Calculated properties

MACE-MPA-0 (machine-learned potential) run on ZnSnBi2 (Pmmn), +2% [001] uniaxial strain finished: energy relative to the unstrained cell = 0.887 meV/atom, uniaxial stress, positive in tension = 0.522 GPa
HSE06+D3 run on C2H6Zn (P21/c) finished: calculated smallest direct gap = 5.761 eV
GGA-PBEsol run on CsRbK4Br6 (C2/m) finished: volume = 38 Å³ per atom
GGA-PBEsol run on CaReF6 (R-3), -1.6% [0001] uniaxial strain finished: largest spin moment on one atom = 2.348 μB, median energy of the optical transitions = 10.73 eV
r²SCAN run on WAl2OF5 (I4mm) finished: volume = 17 Å³ per atom
LDA run on FePtPdCu (I-4m2) finished: calculated band gap = 0.0 eV
GGA-PBEsol run on TiVO4 (I41md), -1% uniaxial strain along [100] finished: net moment = 0.2 μB per atom
GGA-PBEsol run on RhSn2 (Cmce), -2% [100] uniaxial strain finished: volume = 20 Å³ per atom [lab value: unstrained RhSn2 (I4/mcm): volume = 19.37 Å³/atom (diffraction)]
r²SCAN run on Sr6Pt2Au (P-31m), (0001) biaxial strain, ε = -2.4% finished: lattice constant a = 7.349 Å, lattice constant c = 7.303 Å, density = 5.410 g/cm³, mean distance to the nearest neighbour = 3.006 Å, shortest distance from Sr to its first shell of neighbours = 2.989 Å, longest distance from Sr to its first shell of neighbours = 3.139 Å
r²SCAN run on Ni8As2P (C2/m) finished: density of states within about 0.4 eV of the Fermi level = 0.541 states/eV per atom
LDA run on VSn4Te10 (P-3m1) finished: net moment = 0.1 μB per atom
GGA-PBEsol run on ZrNiAuSi2 (I-4m2), in the ZrNiCuSi2 lattice finished: bulk modulus = 260 GPa